formula, symmetry, case, measured, method, remark, cell volume per atom [A^3/atom]
LaYNi2Au, Pmma, 2 + 2 superlattice, -, PET-OMat-S (machine-learned potential), -, 20.5
Au2Ga, Pnma, -, Au2Ga (Cmc21): volume = 16.81 Å³/atom (diffraction), PBEsol, -, 16.8
HfNbSe2Te2, P3m1, -, -, r2SCAN+rVV10, -, 26.2
AuIn, P6_3/mmc, -, -, WC, -, 22.2
Nb3In, Pm-3n, -, volume = 18.64 Å³/atom (diffraction), r²SCAN, -, 18.7
CaCoAuSiGe, Imm2, 1 + 1 superlattice, -, HSE06, doubtful, 18.3
ZnInPO, Pmc2_1, -, -, r²SCAN, -, 17.8
MnSeS, P-3m1, "(2,2) superlattice", -, rev-vdW-DF2, -, 18.6
anti-NiAs-type NbN, -, -, volume = 10.55 Å³/atom (diffraction), HSE06, -, 10.4
MnPd2Pt2Ni3, P4/nmm, "(2,2) superlattice", -, PET-OMat-S (machine-learned potential), -, 13.6
TiNbC, P-3m1, "(4,4) superlattice", -, r²SCAN, -, 13.7
WCo4Pt, F-43m, -, -, PBEsol, -, 11.6
ordered Ba0.5Ca0.5ZnBiH, Pm, "(1,1) superlattice", -, HSE06, -, 22.9
ordered KZn0.5Cd0.5F3, P4/mmm, "(1,1) superlattice", -, SevenNet-0 (machine-learned potential), -, 16.1
Fe3Co3Ni2, P2/c, "(2,2) superlattice", -, PBEsol, -, 10.7
TaP, I4_1md, -, -, PET-OMat-S (machine-learned potential), -, 15.9
TaMoC2, P-6m2, "(2,2) superlattice", -, MACE-MPA-0 (machine-learned potential), -, 10.9
ordered TiPdSi0.5Ge0.5, Pmn2_1, -, -, SevenNet-l3i5 (machine-learned potential), -, 15.4
Ca2Co3Pb, R-3m, -, -, PBEsol, -, 17.6
Ba2Ag4Zn2SiGe, Pmn21, 2 + 2 superlattice, -, PBEsol, -, 22.1
BaAuSi, P-6m2, -, -, PBEsol, -, 26.2
ordered Ba0.5Sr0.5ZrAs2, P-6m2, "(1,1) superlattice", -, PBEsol, -, 24.9
PdRu, P-3m1, 4 + 4 superlattice, -, PET-OMAD-S (machine-learned potential), -, 13.9
MnCo, Cmcm, -, -, MEAM (force field), -, 11.5
LaYOs4, F-43m, "(1,1) superlattice", -, PET-MAD-S 1.6 (machine-learned potential), -, 18.6
B2 Mo0.5W0.5, -, "(1,1) superlattice", -, WC, -, 15.7
TaTi, P-6m2, "(1,1) superlattice", -, PET-MAD-S 1.6 (machine-learned potential), -, 17.9
InS, Pnnm, -, volume = 23.29 Å³/atom (diffraction), r²SCAN, -, 24.8
TbYCuInC, Pmmm, "(1,1) superlattice", -, SevenNet-0 (machine-learned potential), -, 20.4
Ta6AgAu, P4/mmm, "(1,1) superlattice", -, LDA, -, 17.0
Mg2RuIrZn2, Amm2, "(1,1) superlattice", -, PET-OMat-S (machine-learned potential), -, 15.1
Ba2Sr2Pt2AuZn, P-6m2, "(2,2) superlattice", -, PET-OMat-S (machine-learned potential), -, 37.1